Formula & Space group & Method & Volume [Å³ per atom] & observed \\
\hline
monoclinic C₁₆H₆Cl₂N₄ & P2₁/c & rVV10 & 11.1 & volume = 11.69 Å³/atom (296 K, diffraction) \\